{"compound": "SnPtS4", "space_group": "Imma", "method": "HSE06", "theoretical smallest direct gap [eV]": 1.970}
{"compound": "monoclinic BaSrHf3Se8", "space_group": "Cm, No. 8", "method": "HSE06", "theoretical smallest direct gap [eV]": 2.125}
{"compound": "RbK2InCl4", "space_group": "P2/m", "system": "+1.5% biaxial strain in the (001) plane", "method": "mBJ", "theoretical smallest direct gap [eV]": 4.584}
{"compound": "tetragonal Al8NP7", "space_group": "P-4m2, No. 115", "system": "6 GPa", "method": "HSE06", "theoretical smallest direct gap [eV]": 1.617}
{"compound": "monoclinic Na2Pb2S3", "space_group": "C2/m, No. 12", "method": "HSE06", "theoretical smallest direct gap [eV]": 2.088}
{"compound": "orthorhombic AgRhPbS4", "space_group": "Imma, No. 74", "method": "HSE06", "theoretical smallest direct gap [eV]": 0.785}
{"compound": "Mg2PbS3", "space_group": "P-3m1", "system": "+2% biaxial strain in the (0001) plane, other dimensions held", "method": "PBEsol+D3(BJ)", "theoretical smallest direct gap [eV]": 1.680}
{"compound": "hexagonal xenon (Xe)", "space_group": "P63/mmc, No. 194", "system": "3 GPa", "method": "rVV10", "theoretical smallest direct gap [eV]": 6.035, "experimental value": "Xe (solid, Fm-3m) at ambient pressure: band gap = 9.27 eV"}
{"compound": "SrBiSe3", "space_group": "C2/m", "method": "PBEsol", "theoretical smallest direct gap [eV]": 1.185}
{"compound": "BeHg6Te7", "space_group": "R3m", "method": "HSE06", "theoretical smallest direct gap [eV]": 0.184}
{"compound": "trigonal Na3HF2", "space_group": "P-3m1, No. 164", "method": "PBEsol", "theoretical smallest direct gap [eV]": 5.117}
{"compound": "monoclinic ordered In0.25Ga0.75P0.75Sb0.25", "space_group": "Pm, No. 6", "method": "SCAN0", "theoretical smallest direct gap [eV]": 1.476}
{"compound": "Pb4Cd2S3Se3", "space_group": "C2/m", "method": "r2SCAN", "theoretical smallest direct gap [eV]": 1.154}
{"compound": "cubic magnesium peroxide", "system": "biaxial ε∥ = -4.5%, (001) plane", "method": "HSE06", "theoretical smallest direct gap [eV]": 6.798, "energy relative to the unstrained cell [meV/atom]": 39.73, "mean in-plane stress, positive in tension [GPa]": -16.07, "experimental value": "MgO2 (Pa-3): optical gap = 4.41 eV (nanostructure, UV-Vis absorption)"}
{"compound": "tetragonal Ba2ZrSnN4", "space_group": "I-4, No. 82", "method": "LDA", "theoretical smallest direct gap [eV]": 1.901}
{"compound": "tetragonal KLiSe", "space_group": "P4/nmm, No. 129", "system": "1.5 GPa", "method": "PBE0@PBE", "theoretical smallest direct gap [eV]": 4.584}